Computed values

With r2SCAN, we obtain for CsRbAgBiCl6 (space group F-43m) a cell volume per atom of 31.2 Å^3/atom.
Experiment gives GaP (F-43m) a volume of 20.24 Å³/atom (diffraction). With PBEsol, we obtain for wurtzite GaP (space group P63mc) a cell volume per atom of 20.1 Å^3/atom.
With r2SCAN, we obtain for NbTa5N6 (space group #8) (external pressure of 5 GPa) a cell volume per atom of 11.3 Å^3/atom.
When SrSnO3 (Pnma) is measured, the volume is 13.13 Å³/atom (diffraction). Calculations on SrSnO3 (strontium stannate) (space group #63) with MACE-MPA-0 (machine-learned potential) yield a cell volume per atom of 13.8 Å^3/atom.
Calculations on Ca3SiS (space group #156) (external pressure of 2 GPa) with PBE+SOC yield a cell volume per atom of 26.6 Å^3/atom.
With r2SCAN, we obtain for PdPt7GeSi7 (space group #6) (uniaxially strained by -0.75% along [001]) a cell volume per atom of 15.2 Å^3/atom.
Calculations on Ge5Se4Te (space group C2/m) (at 0.5 GPa) with LDA yield a cell volume per atom of 22.3 Å^3/atom.
With PBEsol, we obtain for MnNF (space group Pmn21) (-1% uniaxial strain along [001]) a cell volume per atom of 10.5 Å^3/atom.
Calculations on Ti8Si5Ge3 (space group #8) (external pressure of 4 GPa) with PBE yield a cell volume per atom of 15.1 Å^3/atom.
With SCAN, we obtain for Ca3Zr2SnO9 (space group P4/mmm) (at 3 GPa) a cell volume per atom of 13.4 Å^3/atom.
Calculations on NiRuSi2 (space group #4) (biaxially strained by -2.4% in the (001) plane) with PET-OMat-S+D3(BJ) (machine-learned potential) yield a cell volume per atom of 11.6 Å^3/atom.
With PET-OMat-S (machine-learned potential), we obtain for Ir2PtNi (space group P3m1) a cell volume per atom of 14.1 Å^3/atom.
With MACE-MPA-0 (machine-learned potential), we obtain for Al2Ce2GeSi (space group #44) (uniaxially strained by +2% along [001]) a cell volume per atom of 22.0 Å^3/atom.
Calculations on Sn4AuPd6Ag (space group #164) with PET-MAD-S 1.6 (machine-learned potential) yield a cell volume per atom of 17.4 Å^3/atom.
Calculations on Ge2InGaTe5 (space group P3m1) with LDA yield a cell volume per atom of 26.9 Å^3/atom.
With PET-MAD-S 1.6 (machine-learned potential), we obtain for Hg2SSe (space group #156) a cell volume per atom of 28.0 Å^3/atom.
With PBEsol, we obtain for Sb2FeGaO6 (space group R3) a cell volume per atom of 12.4 Å^3/atom.
Calculations on Ga4Se3S (space group #6) with PBE+D3(BJ) yield a cell volume per atom of 23.6 Å^3/atom.
Calculations on FeVO3 (space group #146) with PBE yield a cell volume per atom of 10.2 Å^3/atom.
With PET-MAD-S 1.6 (machine-learned potential), we obtain for Sn2In2AuSb (space group #160) (biaxially strained by -1.2% in the (0001) plane) a cell volume per atom of 27.2 Å^3/atom.
With PBEsol, we obtain for TeSe3 (space group #123) a cell volume per atom of 24.0 Å^3/atom.
With PBEsol, we obtain for Al5Ir (space group #167) (biaxially strained by +1.6% in the (0001) plane) a cell volume per atom of 15.1 Å^3/atom.
Calculations on NbTa2C3 (space group #71) with PET-OMAD-S (machine-learned potential) yield a cell volume per atom of 11.0 Å^3/atom.
With PET-OMat-S (machine-learned potential), we obtain for TaNbV (space group Imma) a cell volume per atom of 17.0 Å^3/atom.